With r²SCAN, we obtain for CsAgUTeS2 (Cmcm) (remark: the magnetic order is undecided) a magnetic moment per atom of 0.3 Bohr magnetons per atom.

Calculations on Eu3F7 (P63/m) with r²SCAN (remark: the magnetic order is undecided) yield a magnetic moment per atom of 2.0 Bohr magnetons per atom.

Calculations on Cs3PbLa4Ta5O21 (P1) with r²SCAN yield a magnetic moment per atom of 0.0 Bohr magnetons per atom.

Calculations on V7SiO20 (P-1) with r²SCANh yield a magnetic moment per atom of 0.0 Bohr magnetons per atom.

Calculations on Cs10Si4Te3 (P-42m) with r²SCAN+rVV10 yield a magnetic moment per atom of 0.0 Bohr magnetons per atom.

Calculations on La2MgO2 (I4/mmm) with r²SCAN yield a magnetic moment per atom of 0.0 Bohr magnetons per atom.

With r²SCAN+rVV10, we obtain for Sc3RuCl4 (I4/m) (remark: the magnetic order is undecided) a magnetic moment per atom of 0.0 Bohr magnetons per atom.

With GGA-PBEsol, we obtain for Sc2C (P-3m1) a magnetic moment per atom of 0.0 Bohr magnetons per atom.

Calculations on CdSb2O6 (P312) with r²SCAN yield a magnetic moment per atom of 0.0 Bohr magnetons per atom.

Calculations on L10 iron platinum (P4/mmm) with r²SCAN yield a magnetic moment per atom of 1.8 Bohr magnetons per atom. Experiment gives FePt (P4/mmm) a net moment of 1.7 μB/atom.

Calculations on Cu2ZnSiTe4 (I-4) with r²SCAN+rVV10 yield a magnetic moment per atom of 0.0 Bohr magnetons per atom.

With r²SCAN+rVV10, we obtain for RuSn2H6 (Fm-3m) a magnetic moment per atom of 0.0 Bohr magnetons per atom.

With r²SCAN, we obtain for ZrFeSn (F-43m) a magnetic moment per atom of 0.6 Bohr magnetons per atom.

Calculations on Sr7Ag7CuHg(AsO4)8 (Cm) with r²SCANh yield a magnetic moment per atom of 0.0 Bohr magnetons per atom.

With HSE, we obtain for BiTaO4 (P-1) a magnetic moment per atom of 0.0 Bohr magnetons per atom.

With r²SCAN, we obtain for RbLaRu4As4 (P4/mmm) a magnetic moment per atom of 0.0 Bohr magnetons per atom.

With r²SCAN+D4, we obtain for Bi2CdZnO4Cl2 (Pm) a magnetic moment per atom of 0.0 Bohr magnetons per atom.

Calculations on WOsSi (F-43m) with r²SCAN yield a magnetic moment per atom of 0.0 Bohr magnetons per atom.

Calculations on RhSiTe (Pbca) with r²SCAN+rVV10 yield a magnetic moment per atom of 0.0 Bohr magnetons per atom.

Calculations on Be2WO4N3F2 (Cmc21) with r²SCAN+rVV10 yield a magnetic moment per atom of 0.0 Bohr magnetons per atom.

With r²SCAN, we obtain for ThIr2 (Fd-3m) a magnetic moment per atom of 0.0 Bohr magnetons per atom.

With optB86b-vdW, we obtain for SrInI2F (P4/nmm) a magnetic moment per atom of 0.0 Bohr magnetons per atom.

With r²SCAN, we obtain for Ta2Os (I4/mmm) a magnetic moment per atom of 0.0 Bohr magnetons per atom.

With r²SCAN, we obtain for YPtSbO6 (P-31c) a magnetic moment per atom of 0.0 Bohr magnetons per atom.